DFT results

[r²SCAN] ZrZnIn [Cmmm, No. 65]: shear modulus G = 61 GPa, Young's modulus (Y) = 152 GPa
[r²SCAN] Ag₈Al₃ [C2/m, No. 12]: calculated density = 8.60 g/cm^3, energy above the convex hull of competing phases = 28 meV per atom, cohesion energy = 3.10 eV/atom, electronic DOS g(EF) = 0.27 per eV per atom
[r²SCAN] D011 nickel trialuminide: mean E_vac for a set of vacancies = 1.38 eV
[r²SCAN+DMFT at 1000 K with a fixed double counting, paramagnetic] TiMn₂Al₅ [I4/mmm, No. 139], double counting: fixed, kelvin: 1000: theoretical paramagnetic-phase band gap from dynamical mean-field theory = 0.0 eV, largest DMFT instantaneous on-site magnetic moment (z component) = 2.75 μ_B
[r²SCAN+rVV10, against HSE06's band edges] Ba₂CaBi₂ [Cmc2₁, No. 36], interstitial Bi: depth of the donor charge transition level from the CBM = 0.70 eV, defect acceptor level above the valence band edge = 0.66 eV, depth of the deepest CTL from the closest band edge = 0.66 eV
[the study of adsorption in HSE06+D4 (starting from r²SCAN's structures)] takedaite (calcium orthoborate), (0001) face: energy of adsorption of CO from the D4-corrected HSE06 hybrid functional = -0.35 eV, energy of adsorption of H₂O from the D4-corrected HSE06 hybrid functional = -0.83 eV, HSE06-D4 relative adsorption energy ΔΔE_ads(CO − H₂O) = 0.48 eV
[r²SCAN] NaAsS₂(41̄3̄2) surface [R3̄, No. 148]: specific surface energy = 0.2 J/m2
[HSE06] Y₂₄Al₇RuO₄₈ [Cm, No. 8]: theoretical band gap = 2.5 eV
[HSE06] ordered Hg₀.₈Zn₀.₂Se [R3m, No. 160]: theoretical Eg (direct) = 0.10 eV, theoretical band gap with SOC = 0.00 eV
[r²SCAN] BaPd₆Ga₄(101̄1) surface [P6̄m2, No. 187]: specific surface energy = 1.1 J/m2
[a hydrogen-like model (on r²SCAN+rVV10's band mass)] Si₂Se [Cmcm, No. 63], interstitial Al (remark: a hydrogen-like estimate): depth of the donor charge transition level from the CBM = 0.06 eV, depth of the deepest CTL from the closest band edge = 0.06 eV
[RPBE] MnFeB3 [Cmcm], (131) surface: ΔE_ads of undissociated N₂ at the RPBE level = -0.28 eV
[r²SCAN] Pd₆CuSb [Fm3̄m, No. 225]: total magnetic moment per atom = 0.0 μ_B/atom
[r²SCAN] FeNiCuGe₂(011̄1) surface [P3m1, No. 156], slab: large: adsorption energy E_ads of H at the r2SCAN level = -0.18 eV
[r²SCAN] La₃Ge₂Si₂ [C2/m, No. 12]: mean atomic volume = 25 Å3/atom
[r²SCAN+rVV10, without spin-orbit coupling, over all directions] α-strontium cyanamide [Pnma, No. 62]: conduction-band effective mass = 0.65 mₑ
[the study of doping limits (r²SCAN, against HSE06's band edges)] Ga₄SnSb₂Se [I4̄2m, No. 121]: n-type dopability limit below the conduction-band minimum (CBM) = 0.32 eV, p-type pinning energy relative to the VBM = 0.15 eV
[r²SCAN+rVV10] Rb₁₂O₃Br₅ [P6̄2m, No. 189]: total magnetic moment per atom = 0.0 μ_B/atom
[r²SCAN] SrZr₂Rh₃ [P4/mmm, No. 123]: total magnetic moment per atom = 0.0 μ_B/atom
[r²SCAN] Mn₅Pd₁₅B [P4/mmm, No. 123]: theoretical band gap = 0.0 eV
[r²SCAN] Pb3V2O8 [R-3m], (01-12) surface (remark: on (01−12), next to O and Pb): r2SCAN H₂(g) dissociative chemisorption barrier = 0.646 eV, adsorption energy ΔE_ads of H₂ dissociated into neighboring fragments, calculated with r2SCAN = 0.46 eV, energy of the H₂ dissociation transition state with the r2SCAN functional = 0.65 eV
[r²SCAN] LuMg₂Cr₃S₈ [R3̄m, No. 166]: calculated density = 3.78 g/cm^3, energy above the convex hull of competing phases = 38 meV per atom, cohesion energy = 4.41 eV/atom
[r²SCAN] Sr₂AuBi(111) surface [Fm3̄m, No. 225]: ionization energy = 2.9 eV
[RPBE] Mg₃CuGa₃(201̄) surface [C2/m, No. 12]: DFT-RPBE adsorption energy E_ads of H = 0.18 eV
[r²SCAN+rVV10] LiTa3O8 [C2/c]: enthalpy of formation = -3.1 eV/atom
[r²SCAN] La5N4F [Immm]: enthalpy of formation = -1.9 eV/atom
[r²SCAN, against HSE06's band edges] LiNbO3-type ZnSnO3 [R3c], interstitial S: depth of the donor charge transition level from the CBM = 0.49 eV, depth of the deepest CTL from the closest band edge = 0.49 eV
[HSE06] MgAl₂GeN₄ [I4̄2m, No. 121]: theoretical Eg (direct) = 4.73 eV, theoretical band gap with SOC = 4.72 eV, calculated density = 3.90 g/cm^3, energy above the convex hull of competing phases = 41 meV per atom
[r²SCAN] Fe₄Co₅(107) surface [I4/mmm, No. 139]: specific surface energy = 2.8 J/m2
[r²SCAN+rVV10] Ba₃CuAg [C2/m, No. 12]: mean atomic volume = 41 Å3/atom
[r²SCAN] B2 ScPt [Pm-3m]: enthalpy of formation = -1.3 eV/atom [experiment: formation enthalpy = -209.6 kJ/mol]
[r²SCAN] Co₇Al(110) surface [Fm3̄m, No. 225]: WF = 4.5 eV